Crystal & Space group & Case & expt. & Method & Result \\
\hline
ZrSnS4 & I-4 & - & - & PET-OMAD-S (machine-learned potential) & Hill-averaged shear modulus G$_{H}$ 6.20 GPa; Young's modulus (Voigt–Reuss–Hill average) 15.69 GPa; elastic modulus C$_{11}$ 17.77 GPa; elastic modulus C$_{12}$ 2.94 GPa; elastic modulus C$_{13}$ 11.52 GPa; elastic modulus C$_{33}$ 21.24 GPa \\
GaBP$_{2}$ & P3m1, no. 156 & - & - & PET-OMat-S (machine-learned potential) & Hill-averaged shear modulus G$_{H}$ 73.92 GPa; Young's modulus (Voigt–Reuss–Hill average) 178.6 GPa; elastic modulus C$_{11}$ 183.7 GPa; elastic modulus C$_{12}$ 51.52 GPa; elastic modulus C$_{13}$ 42.16 GPa; elastic modulus C$_{33}$ 295.1 GPa \\
KF & Fm-3m & at 5 GPa & KF (Fm-3m) at ambient pressure: shear modulus 16 GPa, Young's modulus 41 GPa, C11 65.6 GPa (single crystal, 300 K); KF (cubic, Fm-3m) at ambient pressure: C44 12.5 GPa (single crystal, 298 K); KF (rock salt, Fm-3m) at ambient pressure: C12 14.9 GPa (single crystal) & PBEsol & Hill-averaged shear modulus G$_{H}$ 21.43 GPa; Young's modulus (Voigt–Reuss–Hill average) 57.21 GPa; elastic modulus C$_{11}$ 127.3 GPa; elastic modulus C$_{12}$ 22.83 GPa; elastic modulus C$_{44}$ 10.62 GPa \\
zinc-blende BP & F-43m & - & shear modulus 136 GPa, Young's modulus 324 GPa, C11 315 GPa (293 K), C12 100 GPa (293 K), C44 160 GPa (293 K) & PBEsol & Hill-averaged shear modulus G$_{H}$ 163.3 GPa; Young's modulus (Voigt–Reuss–Hill average) 370.7 GPa; elastic modulus C$_{11}$ 346.3 GPa; elastic modulus C$_{12}$ 80.88 GPa; elastic modulus C$_{44}$ 187.6 GPa \\
K$_{8}$Te$_{3}$Se & Pm$\bar{3}$m, no. 221 & - & - & PBEsol & Hill-averaged shear modulus G$_{H}$ 7.38 GPa; Young's modulus (Voigt–Reuss–Hill average) 19.02 GPa; highest zone-center phonon frequency of the computed cell 144.6 1/cm; K$_{2}$Te–K$_{2}$Se mixing energy (Fm$\bar{3}$m endmembers as reference) 5.513 meV/atom; Poisson's ratio (Hill) 0.288; v$_{L}$ (polycrystal) 3.131 km s⁻¹ \\
GaAlN$_{2}$ & P4/mmm, no. 123 & +0.75% uniaxial strain along [110] & - & PBEsol & Hill-averaged shear modulus G$_{H}$ 181.1 GPa; Young's modulus (Voigt–Reuss–Hill average) 436.0 GPa; ΔE vs. the undeformed cell 0.400 meV/atom; Poisson's ratio (Hill) 0.203; v$_{L}$ (polycrystal) 9.154 km s⁻¹ \\
Ba$_{3}$CdO$_{4}$ & Pm$\bar{3}$m, no. 221 & - & - & PBE+D3 & Hill-averaged shear modulus G$_{H}$ 38.51 GPa; Young's modulus (Voigt–Reuss–Hill average) 98.01 GPa; highest zone-center phonon frequency of the computed cell 269.0 1/cm; Poisson's ratio (Hill) 0.273; v$_{L}$ (polycrystal) 4.529 km s⁻¹; polycrystalline shear wave velocity 2.532 km s⁻¹ \\
Sn$_{3}$Se$_{2}$Te & P$\bar{3}$m1, no. 164 & - & - & PBEsol & Hill-averaged shear modulus G$_{H}$ 30.62 GPa; Young's modulus (Voigt–Reuss–Hill average) 76.96 GPa; elastic modulus C$_{11}$ 92.43 GPa; elastic modulus C$_{12}$ 26.44 GPa; elastic modulus C$_{13}$ 40.57 GPa; elastic modulus C$_{33}$ 74.65 GPa \\
KYO$_{2}$ & R$\bar{3}$m, no. 166 & on the lattice of KLaO2 & - & BLYP & Hill-averaged shear modulus G$_{H}$ 32.03 GPa; Young's modulus (Voigt–Reuss–Hill average) 75.22 GPa; elastic modulus C$_{11}$ 110.1 GPa; elastic modulus C$_{12}$ 21.94 GPa; elastic modulus C$_{13}$ 3.56 GPa \\
ilmenite CdTiO3 & R-3 & - & CdTiO3 (perovskite, Pnma): shear modulus 98 GPa (isotropic aggregate) & PBEsol & Hill-averaged shear modulus G$_{H}$ 52.72 GPa; Young's modulus (Voigt–Reuss–Hill average) 143.1 GPa; elastic modulus C$_{11}$ 289.8 GPa; elastic modulus C$_{12}$ 156.2 GPa; elastic modulus C$_{13}$ 108.5 GPa; elastic modulus C$_{33}$ 214.2 GPa \\
zircon LuVO$_{4}$ & - & - & - & PET-OMAD-S (machine-learned potential) & Hill-averaged shear modulus G$_{H}$ 48.62 GPa; Young's modulus (Voigt–Reuss–Hill average) 127.3 GPa; elastic modulus C$_{11}$ 194.9 GPa; elastic modulus C$_{12}$ 61.35 GPa; elastic modulus C$_{13}$ 60.30 GPa; elastic modulus C$_{33}$ 256.6 GPa \\
InAl2N3 & P3m1 & - & - & PBEsol & Hill-averaged shear modulus G$_{H}$ 84.97 GPa; Young's modulus (Voigt–Reuss–Hill average) 219.2 GPa; elastic modulus C$_{11}$ 307.6 GPa; elastic modulus C$_{12}$ 107.9 GPa; elastic modulus C$_{13}$ 88.68 GPa \\
HfAlB4 & Pmmm & - & - & PET-OMAD-S (machine-learned potential) & Hill-averaged shear modulus G$_{H}$ 142.7 GPa; Young's modulus (Voigt–Reuss–Hill average) 351.3 GPa; highest zone-center phonon frequency of the computed cell 949.9 1/cm; HfB$_{2}$–AlB$_{2}$ mixing energy (P6/mmm endmembers as reference) 41.89 meV/atom; Poisson's ratio (Hill) 0.231; v$_{L}$ (polycrystal) 7.370 km s⁻¹ \\
AlB2-type TaB2 & P6/mmm & - & shear modulus 228 GPa (powder), Young's modulus 550 GPa & PET-OMAD-S (machine-learned potential) & Hill-averaged shear modulus G$_{H}$ 181.9 GPa; Young's modulus (Voigt–Reuss–Hill average) 445.0 GPa; elastic modulus C$_{11}$ 521.3 GPa; elastic modulus C$_{12}$ 123.1 GPa; elastic modulus C$_{13}$ 190.3 GPa; elastic modulus C$_{33}$ 372.8 GPa \\
hcp Mg & P6$_{3}$/mmc, no. 194 & - & shear modulus 17.4 GPa (hcp), Young's modulus 45 GPa (soft), C11 59.3 GPa (hexagonal, single crystal, 298 K), C12 26.2 GPa (experimental value quoted from the AIP Handbook), C13 21.8 GPa (hexagonal, single crystal, 298 K), C33 61.7 GPa (hcp, single crystal, 298 K) & PET-OMAD-S (machine-learned potential) & Hill-averaged shear modulus G$_{H}$ 19.65 GPa; Young's modulus (Voigt–Reuss–Hill average) 49.77 GPa; elastic modulus C$_{11}$ 62.88 GPa; elastic modulus C$_{12}$ 25.17 GPa; elastic modulus C$_{13}$ 18.92 GPa; elastic modulus C$_{33}$ 67.69 GPa \\
Be$_{5}$Co & F$\bar{4}$3m, no. 216 & - & - & PET-OMAD-S (machine-learned potential) & Hill-averaged shear modulus G$_{H}$ 116.3 GPa; Young's modulus (Voigt–Reuss–Hill average) 275.5 GPa; elastic modulus C$_{11}$ 284.8 GPa; elastic modulus C$_{12}$ 75.62 GPa; elastic modulus C$_{44}$ 124.9 GPa; Poisson's ratio (Hill) 0.184 \\
AlH$_{3}$ & R$\bar{3}$c, no. 167 & at 6 GPa & - & PET-OMAD-S (machine-learned potential) & Hill-averaged shear modulus G$_{H}$ 48.92 GPa; Young's modulus (Voigt–Reuss–Hill average) 116.4 GPa; elastic modulus C$_{11}$ 119.6 GPa; elastic modulus C$_{12}$ 19.88 GPa; elastic modulus C$_{13}$ 40.52 GPa; elastic modulus C$_{33}$ 123.2 GPa \\
AlBNAs & R3m, no. 160 & - & - & PBEsol & Hill-averaged shear modulus G$_{H}$ 103.2 GPa; Young's modulus (Voigt–Reuss–Hill average) 252.7 GPa; elastic modulus C$_{11}$ 337.4 GPa; elastic modulus C$_{12}$ 72.80 GPa; elastic modulus C$_{13}$ 51.49 GPa \\
Hf$_{2}$AlNbN$_{4}$ & I$\bar{4}$m2, no. 119 & - & - & SevenNet-l3i5 (machine-learned potential) & Hill-averaged shear modulus G$_{H}$ 86.22 GPa; Young's modulus (Voigt–Reuss–Hill average) 233.7 GPa; elastic modulus C$_{11}$ 462.5 GPa; elastic modulus C$_{12}$ 170.8 GPa; elastic modulus C$_{13}$ 158.5 GPa; elastic modulus C$_{33}$ 527.2 GPa \\
PtCu$_{3}$ & Pm$\bar{3}$m, no. 221 & - & - & PET-OMAD-S (machine-learned potential) & Hill-averaged shear modulus G$_{H}$ 59.75 GPa; Young's modulus (Voigt–Reuss–Hill average) 161.8 GPa; elastic modulus C$_{11}$ 226.7 GPa; elastic modulus C$_{12}$ 163.6 GPa; elastic modulus C$_{44}$ 91.42 GPa; Poisson's ratio (Hill) 0.354 \\
Ga4AsN3 & P-43m & - & - & PBEsol & Hill-averaged shear modulus G$_{H}$ 72.55 GPa; Young's modulus (Voigt–Reuss–Hill average) 184.8 GPa; highest zone-center phonon frequency of the computed cell 518.1 1/cm; GaAs–GaN mixing energy (F$\bar{4}$3m endmembers as reference) 290.8 meV/atom; Poisson's ratio (Hill) 0.274; empirically estimated Vickers hardness 10.96 GPa \\
tetragonal PdO & P42/mmc & at 5 GPa & - & PBEsol & Hill-averaged shear modulus G$_{H}$ 33.41 GPa; Young's modulus (Voigt–Reuss–Hill average) 95.12 GPa; elastic modulus C$_{11}$ 264.6 GPa; elastic modulus C$_{12}$ 127.2 GPa; elastic modulus C$_{13}$ 199.2 GPa; elastic modulus C$_{33}$ 381.2 GPa \\
CdZnS$_{2}$ & R3m, no. 160 & - & - & PBEsol & Hill-averaged shear modulus G$_{H}$ 23.78 GPa; Young's modulus (Voigt–Reuss–Hill average) 63.91 GPa; elastic modulus C$_{11}$ 102.8 GPa; elastic modulus C$_{12}$ 49.00 GPa; elastic modulus C$_{13}$ 46.95 GPa \\
MgZnSe2 & P-4m2 & - & - & PBEsol & Hill-averaged shear modulus G$_{H}$ 19.83 GPa; Young's modulus (Voigt–Reuss–Hill average) 53.17 GPa; elastic modulus C$_{11}$ 90.30 GPa; elastic modulus C$_{12}$ 28.78 GPa; elastic modulus C$_{13}$ 47.12 GPa \\